Computed values

According to HSE, intermetallic Zr4RhGa (100) [I422] (9.9 Å film) has a mean density of states in a window of roughly ±0.2 eV centred on E_F of 0.673 states/eV per atom.
According to GGA-PBEsol, TiMo3 [Immm] has an incompressibility of 233 GPa.
According to r²SCAN, the neutral Au vacancy (V_{Au}) (site 2 of 3) in strontium gold zinc germanide Sr2Au4ZnGe3 [P-4m2] (30-atom cell, from the pure elements) has an E_form of 0.81 eV.
According to GGA-PBEsol, intermetallic Co5NiAl6 [Immm] has a density ρ of 6.286 g/cm³, a mean nearest-neighbour (NN) spacing of 2.442 Å, an a of 4.008 Å, a cell parameter along the b axis of 5.648 Å, a cell parameter along the c axis of 12.03 Å and a mean nearest-neighbour (NN) distance of cobalt for a coordination number of 8 of 2.449 Å.
According to r²SCAN, intermetallic BaAu2GaAl (100) [I-4m2] (6.7 Å film) has a surface energy of 0.84 J/m2.
At the r²SCAN level, lutetium monosilicide [P21/m] shows a cell volume per atom of 19.8 A^3/atom.
At the LDA level, ordered In0.5Ga0.5S0.5Te0.5 [R3m] shows an effective mass of electrons of 0.12 m0.
At the EAM (force field) level, WPt4 [I4/m] shows a G_Hill of 37.46 GPa, a Young's modulus (Voigt–Reuss–Hill average) of 106.4 GPa, a stiffness matrix element C11 of 265.3 GPa, a stiffness matrix element C12 of 198.9 GPa, a stiffness matrix element C13 of 206.8 GPa and a stiffness matrix element C33 of 245.6 GPa.
Measurements on BaFCl (P4/nmm) find a volume of 23.56 Å³/atom (diffraction). According to r²SCAN, matlockite-type BaFCl has a cell volume per atom of 23.3 A^3/atom.
According to r2SCAN+D3(BJ), a nanosheet of manganese(II) fluorosulfate [P-3] (1 layer) has an ionisation energy of 6.56 eV.
At the SCAN+rVV10 level, the (100) surface of SrTiIr [P4/nmm] (4.3 Å film) shows a mean density of states in a window of roughly ±0.2 eV centred on E_F of 0.858 states/eV per atom.
At the r2SCAN+SOC level, a Sn-for-Al substitution (Sn_{Al}) in Heusler TiCu2Al (1 in 8) shows a mean density of states in a window of roughly ±0.4 eV centred on E_F of 0.444 states/eV per atom.
According to r²SCAN, a (10-10) slab of niobium germanide Nb10Ge7 [P-31m] (13.4 Å film) has a mean nearest-neighbour (NN) spacing of 2.629 Å, a film thickness t from the outermost nuclear positions of 12.17 Å and a closest atom–atom distance of 2.536 Å.
According to HISS, a (11-20)-oriented slab of potassium copper cobalt hydride K2CuCoH6 (about 11 Å thick (on the ordered crystal's own axes), with Cl for the outermost H) has a calculated E_g^dir of 2.250 eV.
According to r²SCAN, SrNbNO2 [I4cm] has a G_Hill of 85.73 GPa, a Young's modulus (Voigt–Reuss–Hill average) of 208.2 GPa, a stiffness matrix element C11 of 279.1 GPa, a stiffness matrix element C12 of 76.26 GPa, a stiffness matrix element C13 of 78.78 GPa and a stiffness matrix element C33 of 134.0 GPa.
At the r²SCAN level, the neutral Sn vacancy (V_{Sn}) in intermetallic Y3PtGa3Sn2 [P31m] (27-atom cell) shows an average outward displacement of the defect's nearest neighbors of -0.145 Å and a displacement d_max of the most displaced host atom of 0.193 Å.
At the LDA level, the neutral S vacancy (V_{S}) (site 1 of 2) in a sheet of Sb2SSeTe (20-atom cell) shows a calculated maximum bandgap in the neighbourhood of the Fermi energy of 0.446 eV and a calculated E_gap (HOMO-LUMO) of 0.064 eV.
At the HISS level, intermetallic RuNi3Cu2 (11-20) [P3m1] (7.6 Å film) shows a mean density of states in a window of roughly ±0.2 eV centred on E_F of 0.315 states/eV per atom, a degree of spin polarisation around E_F of -9.44 % and a maximum local spin moment of 1.726 μB.
At the GGA-PBEsol level, vanadium nitride (110) [I41md] (5.6 Å film) shows a surface energy of 3.48 J/m2.
According to HSE, MoPt2Si3 [Pmc21] has a mean density of states in a window of roughly ±0.4 eV centred on E_F of 0.159 states/eV per atom.
According to MACE-MPA-0 (machine-learned potential), intermetallic Sr3Au2Ga4 [C2/m] (remark: without LO-TO splitting) has a top zone-centre optical mode of 153 cm-1.
According to N12, KIBr2 (11-20) [R-3m] (7.9 Å film) has a calculated E_g^dir of 1.830 eV.
According to MACE-MPA-0 (machine-learned potential), neutral In on the Pt site (In_{Pt}) in intermetallic BaPt4In [F-43m] (24-atom cell, from the pure elements) has an E_form of 0.04 eV.
At the HSE level, a Zr-for-Hf substitution (Zr_{Hf}) in ordered Hf0.5Ti0.5As0.5P0.5 [P-6m2] (1 in 8) shows a mean density of states in a window of roughly ±0.4 eV centred on E_F of 0.263 states/eV per atom.